Computed values

PBE0 predicts that Pb3SnS4 (P4/mmm) (P4/mmm order) (remark: doubtful: it includes the strain energy of another functional's geometry) has an E − E(Pmn21 ordering) of 15.86 meV/atom.

rev-vdW-DF2 predicts that 2H-NbS2 (P63/mmc) (+1.5% biaxial strain in the (0001) plane) has a theoretical Eg of 0.00 eV. In experiments on unstrained NbS2 (P63/mmc), the band gap is 0 eV (a metal, no gap).

GW (G0W0@HSE06) gives BaCdAsF (P4/nmm) a theoretical smallest direct gap of 1.947 eV.

PBEsol gives GaB4P4Sb (Imm2) a ΔHf of -0.10 eV/atom.

HSE06 gives AgSc2AsSe2 (I-4m2) an electron effective mass of 1.03 m0.

r²SCAN+D3(BJ) gives C18H12N6NiS4 (P-1) (remark: without LO-TO splitting) a highest-frequency Γ mode without LO–TO splitting of 3412 cm-1.

SCAN+rVV10 gives MgCdZn2S4 (magnesium cadmium zinc sulfide) (I-42m) (biaxial ε∥ = +0.75%, (001) plane) a theoretical Eg of 2.47 eV.

PBEsol predicts that the Ta-Ru-Rh-Al compound TaRu2RhAl2 (P4mm) has a ΔHf of -0.69 eV/atom.